At the PET-MAD-S 1.6 (machine-learned potential) level, AlB2-type TiB2 (P6/mmm) shows a volume of 8.5 Å³ per atom. Measurements on TiB2 (P6/mmm) find a volume of 8.59 Å³/atom (diffraction). At the DFT-PBEsol level, NpAlGa (#191) (SL with (m, n) = (2, 2)) shows a volume of 18.0 Å³ per atom. According to DFT-HSE06, Sr2AgHgBi2 (#156) (SL with (m, n) = (1, 1)) has a theoretical band gap of 0.00 eV. At the SOGGA level, Cr2FeAl (#71) shows a density of states within about 0.4 eV of the Fermi level of 0.781 states/eV per atom. At the HSE03 level, MgIrRuCoC (#47) (SL with (m, n) = (3, 3)) shows a theoretical band gap of 0.00 eV. At the DFT-r2SCAN level, LaCoGe3 (#107) shows a formation energy of -0.59 eV per atom. At the B3PW91 level, Ag2AlGaO4 (#166) (SL with (m, n) = (1, 1)) shows a theoretical band gap of 2.76 eV. At the PET-OMat-S (machine-learned potential) level, GdRuPd (#74) shows an elastic Debye temperature of 280.9 K. According to DFT-PBEsol, Au2Ga (#139) has a volume of 16.7 Å³ per atom. When Au2Ga (Cmc21) is measured, the volume is 16.81 Å³/atom (diffraction). At the DFT-r2SCAN level, BeAlGaTe4 (#82) (SL with (m, n) = (1, 1)) shows a mean electron effective mass of 0.35 electron masses. According to sX-LDA, a two-dimensional crystal of SnAt2 (two monolayers in the same orientation, astatine above tin) has an ionization potential of 6.09 eV. At the DFT-HSE06 level, ZnCdSe2 (#156) (SL with (m, n) = (3, 3)) shows a theoretical band gap of 1.64 eV. Experimentally, ZnCdSe2 (alloy, F-43m) has a band gap of 2.1 eV (experimental value quoted from Adachi's 2009 compilation). According to DFT-PBEsol, La2FeRuAl6 (P4/mmm) (1 + 1 superlattice) has a bulk modulus of 95 GPa. According to DFT-r2SCAN, AgPtCu2 (#13) (SL with (m, n) = (2, 2)) has a theoretical band gap of 0.00 eV. At the DFT-r2SCAN level, CoNi (#129) (SL with (m, n) = (2, 2)) shows a density of states within about 0.4 eV of the Fermi level of 0.923 states/eV per atom, a spin polarisation near the Fermi level of -72.79 % and a largest spin moment on one atom of 1.942 μB. Measurements on CoNi (alloy, Fm-3m) find an ordered moment of 1.8 μB (for Co, neutron diffuse scattering). According to DFT-PBEsol, MgFePdPt (#47) (SL with (m, n) = (2, 2)) has a net magnetic moment of 0.87 μB per atom. According to PET-OMat-S (machine-learned potential), CdHgRu4P2 (C2/m) (2 + 2 superlattice) has a bulk modulus of 138 GPa. According to PET-MAD-S 1.6 (machine-learned potential), HfNbSi (#46) has an elastic Debye temperature of 409.5 K. At the DFT-r2SCAN level, tin tungstate (SnWO4) (#109) (remark: doubtful: the cells may be in different spin or electronic states, so their differences needn't come from the stated change) shows a formation energy of -1.82 eV per atom. Experimentally, SnWO4 (phase not stated) has a formation enthalpy of -1163 kJ/mol (298 K). At the DFT-PBEsol level, Ni2MnFe (#51) (SL with (m, n) = (2, 2)) (remark: not the ground state) shows a longitudinal speed of sound in a polycrystal of 6.463 km/s, a transverse speed of sound in a polycrystal of 3.610 km/s and an elastic Debye temperature of 544.6 K. According to DFT-r2SCAN, SnSiO4 (#88) has a volume of 9.8 Å³ per atom. At the EAM (force field) level, TaTiW2 (Pmmm) (3 + 3 superlattice) shows a volume of 16.7 Å³ per atom. According to DFT-PBEsol, Hf2Ti2Fe3Ir (#99) (SL with (m, n) = (2, 2)) has a spin polarisation near the Fermi level of 22.08 %, a largest spin moment on one atom of 0.548 μB, a magnetocrystalline anisotropy (positive for an easy axis) of -0.002 meV/atom, a magnetocrystalline anisotropy per volume (positive for an easy axis) of -0.024 MJ/m³, an orbital moment of the most magnetic element of 0.007 μB and a shear modulus (Hill average) of 69.09 GPa. According to DFT-PBEsol, PtAuAg2 (#166) (SL with (m, n) = (4, 4)) has a density of states within about 0.4 eV of the Fermi level of 0.360 states/eV per atom. According to MS-PBEl, Ti2Ir2SiGe (#187) has a volume of 14.6 Å³ per atom. At the MACE-MPA-0 (machine-learned potential) level, Rh2AlIn (#225) (SL with (m, n) = (1, 1)) shows a formation energy of -0.69 eV per atom. At the DFT-HSE06 level, Mg2YSiGe (Cmmm) (1 + 1 superlattice) shows a theoretical band gap of 0.00 eV. According to DFT-HSE06, CdAt2 (#122) has a formation energy of -0.95 eV per atom. At the DFT-HSE06 level, Hf2Ti2Te3Se3 (#2) (SL with (m, n) = (2, 2)) shows a largest spin moment on one atom of 0.938 μB. According to DFT-PBEsol, CaBiSbO4 (C2/m) (2 + 2 superlattice) has a mean electron effective mass of 0.62 electron masses. At the optPBE-vdW level, W4Ni (#87) (remark: doubtful: it includes the strain energy of another functional's geometry) shows a formation energy of 0.22 eV per atom. At the DFT-PBEsol level, NdCd (Pm-3m) shows a density of 7.731 g/cm³, a mean distance to the nearest neighbour of 3.296 Å, a lattice constant a of 3.806 Å and a mean distance from Cd to its 8 nearest neighbours of 3.296 Å. In the lab, it shows a = 3.819 Å (CsCl type, 298 K).